Calculated properties

Compound & Symmetry & Functional & Atomic volume [Å^3/atom] & measured \\
\hline
ilmenite-type magnesium metatitanate & - & HSEsol & 10.0 & volume = 10.25 Å³/atom (diffraction) \\
Ho5BiTe5 & C2/m & r²SCAN+rVV10 & 30.8 & - \\
LiMgZr & P4/nmm & DFT-r2SCAN & 21.8 & - \\
monoclinic cesium pentatitanate (Cs$_{2}$Ti$_{5}$O$_{11}$) & C2/m & r²SCAN+U & 15.8 & - \\
orthorhombic gadolinium scandate & - & DFT-HSE06 & 12.5 & volume = 12.47 Å³/atom (diffraction) \\
GaAlP2 & P-4m2 & r²SCAN+rVV10 & 20.2 & - \\
TlBiO3 & R3c & DFT-HSE06 & 15.7 & - \\
monoclinic yttrium disulfide (YS$_{2}$) & P2$_{1}$/c & DFT-r2SCAN & 20.2 & - \\
Pd2TlTe & P-6m2 & r²SCAN+rVV10 & 21.1 & - \\
rhombohedral bismuth(III) selenide & R$\bar{3}$m & r²SCAN+D4 & 29.4 & volume = 28.38 Å³/atom (diffraction) \\
orthorhombic HgTmCsS$_{3}$ & Cmcm & r²SCAN+rVV10 & 27.5 & - \\
triclinic thallium carbodiimide (Tl$_{2}$CN$_{2}$) & P$\bar{1}$ & r²SCAN+rVV10 & 19.6 & - \\
orthorhombic Ti$_{2}$SrO$_{5}$ & Cmcm & DFT-r2SCAN & 12.2 & Ti2SrO5 (Cmm2): volume = 24.65 Å³/atom (diffraction) \\
triclinic In$_{24}$CoAs$_{7}$Te$_{24}$ & P1 & r²SCAN+rVV10 & 33.4 & - \\
orthorhombic TiHfN & Imma & DFT-r2SCAN & 14.1 & - \\
cubic AlCuScLi & F$\bar{4}$3m & DFT-r2SCAN & 15.0 & - \\